Calculated properties

Formula & Symmetry & Theory & Average volume per atom [Å3/atom] & experiment \\
\hline
cubic Ba$_3$Al$_2$O$_5$Cl$_2$ & I2$_1$3, no. 199 & r2SCAN & 19 & - \\
K2PdS8O26 & P-1 & r2SCAN & 15 & - \\
monoclinic Zr$_2$TiSnO$_8$ & P2, no. 3 & r2SCAN & 12 & - \\
triclinic Li$_2$PaMoO$_6$ & P$\bar{1}$, no. 2 & r2SCAN & 12 & - \\
monoclinic MnInIBr$_4$ & C2/m, no. 12 & r2SCAN+U+rVV10 & 36 & - \\
K3NaV2O7 & C2/m & r2SCAN & 16 & - \\
cubic MgAg$_2$Al & Fm$\bar{3}$m, no. 225 & r2SCAN & 17 & - \\
hexagonal Ba$_2$RhGa$_3$ & P6$_3$/mmc, no. 194 & r2SCAN & 25 & - \\
tetragonal ZrPt$_2$Zn$_2$ & I4/mmm, no. 139 & r2SCAN & 17 & - \\
RbK3Pt2As2 & Pm, monoclinic & r2SCAN+rVV10 & 27 & - \\
rhombohedral LaRhPt$_2$ & R$\bar{3}$m, no. 166 & r2SCAN & 19 & - \\
orthorhombic ScHfZr$_{14}$ & Amm2, no. 38 & r2SCAN & 23 & - \\
tetragonal Nb$_3$In & P4/mmm, no. 123 & r2SCAN & 19 & Nb3In (Pm-3n): volume 18.64 Å³/atom (diffraction) \\
Ba2PaPuO6 & P21/c & r2SCAN & 17 & - \\
SrP2O6 & P-1 & r2SCAN & 14 & SrP2O6 (P21/c): volume 13.76 Å³/atom (diffraction) \\
tetragonal Sr$_3$In$_2$O$_5$F$_2$ & I4/mmm, no. 139 & r2SCAN & 15 & - \\
orthorhombic BaSrY$_4$O$_8$ & Pmc2$_1$, no. 26 & r2SCAN & 15 & - \\
orthorhombic Mn$_5$Ru & Cmmm, no. 65 & r2SCAN & 14 & - \\
rhombohedral LaIn$_2$GaI$_6$ & R3, no. 146 & r2SCAN+rVV10 & 44 & - \\
monoclinic Hf$_2$Cr$_3$Fe & C2/m, no. 12 & r2SCAN & 15 & - \\
trigonal Sc$_3$Mg$_2$Ag$_4$ & P$\bar{3}$m1, no. 164 & r2SCAN & 20 & - \\
monoclinic CsAgHfS$_3$ & P2$_1$/m, no. 11 & r2SCAN+rVV10 & 25 & - \\
monoclinic Cs$_2$CeNp$_2$S$_6$ & C2/m, no. 12 & r2SCAN+rVV10 & 33 & - \\
monoclinic IrCu$_2$Zn$_2$ & C2/c, no. 15 & r2SCAN & 13 & - \\